GaAl5PSb4As in Pm, no. 6, ε_biax = +0.75% in the (100) plane
functional: DFT (PBE)
lattice parameter a: 7.340 Å
lattice parameter b: 4.291 Å
c: 10.50 Å
ρ: 4.005 g cm⁻³
nearest-neighbor distance averaged over all atoms: 2.556 Å
min. Al–1NN distance: 2.445 Å

Cs2MnSe2 in Ibam, no. 72
functional: MACE-MPA-0 (machine-learned potential)
volume: 37.5 A^3/atom
observed: volume = 36.33 Å³/atom (diffraction)

HfSSe in C2/m, no. 12, external pressure of 3 GPa
functional: rev-vdW-DF2
theoretical smallest valence-to-conduction band gap at the same k-point: 0.254 eV

Tl2ClI, sheet, in-plane strain: +6%, biaxial
functional: DFT (PBE)
softest optical mode frequency at q = 0 (negative if unstable): -57.05 1/cm

Ag2HgSnSe4 in I-42m, no. 121
functional: DFT (PBEsol)
softest optical mode frequency at q = 0 (negative if unstable): 20.58 1/cm

Ca2HfZrO6 in P4/mmm, no. 123
functional: DFT (PBE)
remark: doubtful
hole effective mass (harmonic mean over directions): 1.299 m_0

L12 YAl3 in Pm-3m
functional: DFT (LDA)
near-Fermi-level density of states (DOS, window half-width ≈ 0.2 eV): 0.297 states/eV per atom
average Fermi velocity: 8.087 10⁵ m/s

La4ZnAs4O in P-43m, no. 215, ε_biax = +3% in the (001) plane, all other strains zero
functional: DFT (PBEsol)
strain energy per atom: 21.92 meV atom⁻¹
mean in-plane stress σ_∥ (positive = tensile): 4.467 GPa

t-hafnia, ε_biax = +1.6% in the (001) plane, all other strains zero
functional: DFT (LDA)
theoretical smallest valence-to-conduction band gap at the same k-point: 4.351 eV
observed: unstrained HfO2 (monoclinic, P21/c): smallest direct gap = 5.61 eV (powder, 300 K, diffuse reflectance)

DyZnTl in P63/mmc, no. 194
functional: DFT (PBEsol)
magnetic moment: 1.59 μB per atom

HfSnO4 in Cmmm, no. 65, ε_biax = +3% in the (001) plane, all other strains zero
functional: WC
theoretical smallest valence-to-conduction band gap at the same k-point: 1.659 eV

beta-tridymite silica in P63/mmc, no. 194
functional: HSE06@PBE
theoretical smallest valence-to-conduction band gap at the same k-point: 7.208 eV
observed: SiO2 (P42/mnm): optical gap = 8.75 eV (single crystal, 290 K, optical absorption threshold)

rhombohedral BTO, ε_biax = -1.5% in the (0001) plane
functional: DFT (PBE)
strain energy per atom: 5.537 meV atom⁻¹
mean in-plane stress σ_∥ (positive = tensile): -4.477 GPa

Ti5Al2C3 in R-3m, -1% biaxial strain in the (0001) plane
functional: MACE-MPA-0 (machine-learned potential)
strain energy per atom: 3.173 meV atom⁻¹
mean in-plane stress σ_∥ (positive = tensile): -3.933 GPa

RbGd2CuS4 in Cmcm, no. 63
functional: PBE+U
lattice parameter a: 4.027 Å
lattice parameter b: 13.92 Å
c: 13.91 Å
observed: a = 4.003, b = 13.71, c = 13.815 Å (153 K, diffraction, on the paper's own axes)

AsP, sheet, -0.75% biaxial strain in its plane
functional: DFT (PBEsol)
theoretical band-gap energy: 0.43 eV